BiSbTe3, sheet, +3% biaxial strain in its plane; SevenNet-0 (machine-learned potential) (remark: without LO-TO splitting); highest-frequency Γ mode without LO–TO splitting: 149 cm⁻¹
Pt₂SnSe₆ (P3̄m1), +3% equibiaxial strain in (0001); r2SCAN+D3(BJ); lattice parameter a: 3.870 angstrom; lattice parameter c: 15.91 angstrom; mass density: 7.908 g cm⁻³; average nearest-neighbor distance: 2.606 angstrom; shortest center-to-vertex distance in the Se coordination polyhedron: 2.544 angstrom; first-shell Se bond distance (max.): 2.727 angstrom
CoFeB₂ (P2₁/m); MACE-MPA-0 (machine-learned potential); G_VRH: 149.9 GPa; E_Hill: 378.9 GPa
PtZrS₂Se₂, nanosheet, uniaxial strain of +4.5% parallel to the shortest primitive vector; HSE06@PBE (remark: doubtful); electron affinity (EA): 5.09 eV
WSnK₂O₆ (Fm3̄m); PBEsol; V/N: 12.7 Å3/atom
Ga₂InSbAs₂ (P3m1); PET-OMAD-S (machine-learned potential); lowest ω_opt(Γ) (< 0 if imaginary): 36.15 cm⁻¹
YScN2 (C2/m), +1.6% uniaxial strain along [100], other dimensions held; PBEsol; lowest ω_opt(Γ) (< 0 if imaginary): 101.7 cm⁻¹
GeSi₂N₄ (Imma), -0.8% equibiaxial strain in (001); PBE; V/N: 8.9 Å3/atom
Ti₃TaC₄ (Pm3̄m); PBE; lowest ω_opt(Γ) (< 0 if imaginary): 209.3 cm⁻¹
2H-WSSe (P63mc), -1% biaxial strain in the (0001) plane; GW (G0W0 from PBE); calculated band gap: 1.16 eV; vs experiment: WSSe (P3m1): optical gap 1.9 eV (film, 1 layer, 0 K, photoluminescence)
WVO₅ (I4mm); PET-OMat-S (machine-learned potential); V/N: 17.5 Å3/atom
manganese nickel nitride (Mn₃NiN) (Pm3̄m), +0.75% uniaxial deformation along [001]; SevenNet-l3i5 (machine-learned potential); ΔE vs. the undeformed cell: 0.185 meV per atom; uniaxial stress σ (positive in tension): 0.653 GPa
PtCo₃Si₄ (R3), +2% uniaxial deformation along [0001]; PBEsol; calculated band gap: 0.00 eV
Cr₃RbP₅O₁₉ (Cm); PBE+U; lattice parameter a: 9.375 angstrom; length of lattice vector b: 14.14 angstrom; lattice parameter c: 6.327 angstrom; ∠(a, c) of the conventional cell: 106.1 deg
BiAlO3 (R3c), at 5 GPa; CHGNet 0.3.0 (machine-learned potential); bulk modulus B0: 168 GPa
MoTiSe₃Te, nanosheet, fixed WMoSe₃Te cell; PBEsol (remark: doubtful); work function φ: 5.45 eV
Sn₂NiCu₄Ag (Pm), +1.6% equibiaxial strain in (010); r2SCAN; lattice parameter a: 4.908 angstrom; length of lattice vector b: 4.286 angstrom; lattice parameter c: 5.629 angstrom; mass density: 9.230 g cm⁻³; average nearest-neighbor distance: 2.629 angstrom; shortest center-to-vertex distance in the Sn coordination polyhedron: 2.655 angstrom
AlInSc₂O₆ (R3); PBE0; calculated minimum vertical band gap: 5.989 eV
MoSSe (P-6m2), +1.6% biaxial strain in the (0001) plane; PBE+D3(BJ); out-of-plane strain normal to (0001): -0.574 %
PtSTe (P6₃mc); LDA; DOS within ~0.2 eV of EF: 0.533 states/eV per atom
CdCl2-type nickel chloride, +2% biaxial strain parallel to (0001), zero out-of-plane strain; LDA (remark: without LO-TO splitting); highest-frequency Γ mode without LO–TO splitting: 274 cm⁻¹
Mo2V2S7Te (P3m1), -2% biaxial strain in the (0001) plane; PBE+D3(BJ); net spin moment: 0.11 Bohr magnetons per atom
Pb2ZrTiO6 (P4mm), +1.5% uniaxial strain along [100]; PBEsol; ΔE vs. the undeformed cell: 1.444 meV per atom; uniaxial stress σ (positive in tension): 2.409 GPa
ordered In₀.₆₂₅Ga₀.₃₇₅S (C2); PBEsol; mass density: 4.695 g cm⁻³; average nearest-neighbor distance: 2.519 angstrom; lattice parameter a: 10.67 angstrom; length of lattice vector b: 6.407 angstrom; lattice parameter c: 10.76 angstrom; ∠(a, c) of the conventional cell: 90.18 deg
Ti₂PbSrO₆ (I4mm); optB88-vdW (remark: doubtful); directional harmonic mean hole mass ⟨1/mh*⟩⁻¹: 1.523 mₑ
copper(I) sulfide (Cu₂S) (Pn3̄m), +3% biaxial strain parallel to (001), zero out-of-plane strain; B3PW91; calculated minimum vertical band gap: 2.860 eV; vs experiment: Cu2S (γ): smallest direct gap 1.7 eV (film, 300 K, transmission and reflection)
Ba3ZrSn2O9 (P4/mmm), at 6 GPa; LDA; calculated minimum vertical band gap: 1.885 eV
Sn₆S₅Se (C2/m); PBE; lattice parameter a: 13.13 angstrom; length of lattice vector b: 5.882 angstrom; lattice parameter c: 8.305 angstrom; mass density: 5.195 g cm⁻³; average nearest-neighbor distance: 2.913 angstrom; ∠(a, c) of the conventional cell: 108.4 deg
InF3 (Pm-3m); LDA (remark: doubtful; without LO-TO splitting); highest-frequency Γ mode without LO–TO splitting: 573 cm⁻¹
LiNbO3 (R-3c), at 16 GPa; PBE; V/N: 10.0 Å3/atom; vs experiment: LiNbO3 (R-3c) at ambient pressure: volume 10.29 Å³/atom (diffraction)
MoNb (R3̄m); r2SCAN; calculated band gap: 0.00 eV
GaIn₂P₃ (P3m1); r2SCAN; elastic stiffness c33: 147.5 GPa; elastic stiffness c44: 34.56 GPa; VRH Poisson's ratio: 0.272; HV (empirical estimate): 5.909 GPa; longitudinal sound velocity vl (polycrystalline): 5.244 km s⁻¹; shear sound speed (polycrystalline): 2.936 km s⁻¹